Simulation summary

crystal & space group & system & experimental value & functional & result \\
\hline
CoNiRuSi6 & Imm2, #44 & - & - & DFT (PBEsol) & atomic volume 13 Å³/atom \\
ordered Ge0.5Si0.5P & P3m1, #156 & external pressure of 2 GPa & - & rVV10 & average electron effective mass 0.34 m_0 \\
Sb & Pm-3m, #221 & external pressure of 1 GPa & Sb (Pm-3m) at ambient pressure: volume 31.55 Å³/atom (diffraction) & PET-OMat-S (machine-learned potential) & atomic volume 29 Å³/atom \\
ZnSiP2 & P3m1 & - & ZnSiP2 (I-42d): formation enthalpy -123.9 kJ/mol, or -0.321 eV/atom & rVV10 & formation enthalpy -0.2 eV atom⁻¹ \\
Pb2STe & Pmm2 & - & - & r2SCAN meta-GGA & d_max from S to its first coordination shell 3.584 Å \\
Mg3ZnSe4 & Pm-3m & - & - & PET-OMat-S (machine-learned potential) & polycrystalline P-wave velocity 4.902 km s⁻¹; polycrystalline transverse sound velocity 2.916 km s⁻¹; θD from the mean sound velocity 350.7 K \\
SnGeO4 & I-4m2 & - & - & GW (G₀W₀@PBE) & calculated Eg 2.6 eV \\
corundum-type In2O3 & - & -2% isotropic strain within the (0001) plane & unstrained In2O3 (corundum type, R-3c): a = 5.49, c = 14.52 Å; unstrained In2O3 (α, corundum, R-3c): density 7.3115 g/cm³ & DFT (PBE) & cell parameter a 5.469 Å; unit-cell parameter c 15.07 Å; D_calc 7.084 g/cm^3; ⟨dNN⟩ 2.139 Å; shortest In–neighbor distance in the first coordination shell 2.139 Å; d_max from In to its first coordination shell 2.273 Å \\
Cr3Mo3Si2 & R32, #155 & uniaxially strained by -1.5% along [0001] & - & DFT (PBE) & density of states within about 0.2 eV of the Fermi energy 0.656 states/eV per atom; elastic strain energy 3.103 meV per atom; longitudinal stress in uniaxial tension (+) or compression (−) -4.963 GPa \\
GaK2NaP2 & Ibam, #72 & uniaxially strained by -3% along [010] & - & DFT (PBE) & d_max from P to its first coordination shell 2.475 Å; average lateral strain 0.990 % \\
CuIr & P-6m2, #187 & uniaxially strained by -1.5% along [1-100] & - & DFT (PBEsol) & cell parameter a 2.629 Å; unit-cell parameter c 4.289 Å; D_calc 16.36 g/cm^3; ⟨dNN⟩ 2.629 Å; shortest Cu–neighbor distance in the first coordination shell 2.629 Å; d_max from Cu to its first coordination shell 2.672 Å \\
PbSiSn2 & Pmm2, #25 & uniaxially strained by +0.75% along [010] & - & DFT (PBEsol) & elastic strain energy 0.339 meV per atom; longitudinal stress in uniaxial tension (+) or compression (−) 0.419 GPa \\